First-principles data

Within DFT-PBEsol, BeCd2S2Se in Imm2 (remark: doubtful) is found to have a mean high-frequency relative permittivity of 6.495 and a mean long-wavelength refractive index of 2.549.

Within DFT (LDA), Zn3MgO2S2 in #25 is found to have a mean high-frequency relative permittivity of 7.086 and a mean long-wavelength refractive index of 2.662.

Within DFT-PBEsol, In6Sr4O12Te in #217 (remark: doubtful) is found to have a mean high-frequency relative permittivity of 3.601 and a mean long-wavelength refractive index of 1.898.

MgSiSb2 in #33 was studied in DFT-PBEsol (remark: doubtful), where its mean high-frequency relative permittivity equals 12.77 and its mean long-wavelength refractive index equals 3.573.

Within r2SCAN+D4, Al3GaSb4 in #25 is found to have a mean high-frequency relative permittivity of 11.14 and a mean long-wavelength refractive index of 3.338.

Cd2SeS in #65 was studied in r2SCAN+D4, where its mean high-frequency relative permittivity equals 5.606 and its mean long-wavelength refractive index equals 2.368. In experiments on Cd2SeS (alloy, P63mc), the refractive index is 2.35 (film, transmission).

Within DFT-PBEsol, CsRb2WO3F3 in R3 is found to have a mean high-frequency relative permittivity of 2.628, a mean long-wavelength refractive index of 1.621 and a refractive index difference ne − no of -0.053.

AuK3Se2 in #167 was studied in SOGGA11, where its mean high-frequency relative permittivity equals 3.457, its mean long-wavelength refractive index equals 1.859 and its refractive index difference ne − no equals 0.323.

Within DFT-PBEsol, Ag2CuRbTeSe in #8 is found to have a mean high-frequency relative permittivity of 6.004 and a mean long-wavelength refractive index of 2.450.

SnPtLaLi in #216 was studied in DFT-PBEsol (remark: doubtful), where its mean high-frequency relative permittivity equals 24.54 and its mean long-wavelength refractive index equals 4.954.

PbLi2GeS3Se in #8 (+2% biaxial strain parallel to (010), zero out-of-plane strain) was studied in DFT (r2SCAN), where its mean high-frequency relative permittivity equals 6.605 and its mean long-wavelength refractive index equals 2.570.

Within r2SCAN+D3(BJ)-ATM, AlLuY2O6 in #148 (biaxial ε∥ = +2%, (10-10) plane) is found to have a mean high-frequency relative permittivity of 3.944 and a mean long-wavelength refractive index of 1.986.

SnSr2O2SeS in #8 was studied in DFT (r2SCAN), where its mean high-frequency relative permittivity equals 4.962 and its mean long-wavelength refractive index equals 2.228.

RhNbSi in #216 was studied in DFT-PBEsol (remark: doubtful), where its mean high-frequency relative permittivity equals 23.02 and its mean long-wavelength refractive index equals 4.798.

Within HLE16, CsMgCuSe2 in Cmme is found to have a mean high-frequency relative permittivity of 3.513 and a mean long-wavelength refractive index of 1.874.

Within r2SCAN+D4, BaSrBiF in P4/nmm (remark: doubtful) is found to have a mean high-frequency relative permittivity of 6.537 and a mean long-wavelength refractive index of 2.557.

Within DFT-PBEsol, AuScO3 in #65 (remark: doubtful) is found to have a mean high-frequency relative permittivity of 7.045 and a mean long-wavelength refractive index of 2.654.

Ga2SiO5 in #58 was studied in DFT (r2SCAN), where its mean high-frequency relative permittivity equals 3.041 and its mean long-wavelength refractive index equals 1.744.

LuTeH in P-6m2 was studied in r2SCAN+D4, where its mean high-frequency relative permittivity equals 10.06 and its mean long-wavelength refractive index equals 3.172.

Within DFT-PBEsol, LaTlSeTe in R3m is found to have a mean high-frequency relative permittivity of 9.121 and a mean long-wavelength refractive index of 3.020.

Within DFT-PBEsol, MgCd3S3Se in Cm (remark: doubtful) is found to have a mean high-frequency relative permittivity of 5.960 and a mean long-wavelength refractive index of 2.441.

Within LDA+U, MgZnS2 in I-42d is found to have a mean high-frequency relative permittivity of 4.980, a mean long-wavelength refractive index of 2.232 and a refractive index difference ne − no of 0.015.

Within DFT-PBEsol, ZnHgCa2S4 in #160 (remark: doubtful) is found to have a mean high-frequency relative permittivity of 5.661 and a mean long-wavelength refractive index of 2.379.

Tl2SBr3Cl3 in #42 was studied in DFT-PBEsol, where its mean high-frequency relative permittivity equals 6.117 and its mean long-wavelength refractive index equals 2.473.